| crystal | space group | case | functional | remark | result | experiment |
|---|---|---|---|---|---|---|
| GaAlB2N4 | Amm2 | uniaxial strain ∥ [100]: +2% | DFT (LDA) | doubtful | electron effective mass 0.66 m_e | - |
| silicon(IV) oxide | Pna21 | +3.6% [010] uniaxial strain, lateral dimensions fixed | DFT-PBEsol | - | calculated lowest direct bandgap 5.640 eV | unstrained SiO2 (P42/mnm): optical gap 8.75 eV (single crystal, 290 K, optical absorption threshold) |